DFT results

Calculations on ordered InBr₀.₅I₀.₅ [Amm2] with optB88-vdW yield a volume per atom of 36.6 A^3/atom.

Calculations on ordered Hg₀.₅Zn₀.₅Se₀.₅S₀.₅ [P3m1] with PBE yield a volume per atom of 25.1 A^3/atom.

With PBEsol, we obtain for Ta₂C [P3̄1m] a volume per atom of 13.6 A^3/atom. In experiments on Ta2C (P-3m1), the volume is 13.77 Å³/atom (293 K, diffraction).

With r2SCAN, we obtain for Ta3NbC4 [Pm-3m] a volume per atom of 11.1 A^3/atom.

Calculations on Ti4Pt4SnPb3 [P-43m] with PBEsol yield a volume per atom of 20.2 A^3/atom.

Calculations on YAs [I4/mmm] with PBE yield a volume per atom of 24.7 A^3/atom. As measured, YAs (Fm-3m) has a volume of 24.21 Å³/atom (diffraction).

Calculations on Ga₂AlInAs₂BiSb [Pm] with PBE+D3 yield a volume per atom of 28.6 A^3/atom.

With PET-MAD-S 1.6 (machine-learned potential), we obtain for NaGaTe2 [I-42d] a volume per atom of 33.8 A^3/atom.

Calculations on Al₆Sb₂PAs₃ [Cm] with PBE yield a volume per atom of 25.1 A^3/atom.

With PBE, we obtain for MnFePdNi [Ama2] a volume per atom of 13.2 A^3/atom.

Calculations on Ag₆SiSb [Pmm2] with PET-MAD-S 1.6 (machine-learned potential) yield a volume per atom of 18.1 A^3/atom.

Calculations on ordered In₀.₆Al₀.₄As₀.₂Sb₀.₈ [Cm] with LDA yield a volume per atom of 30.1 A^3/atom.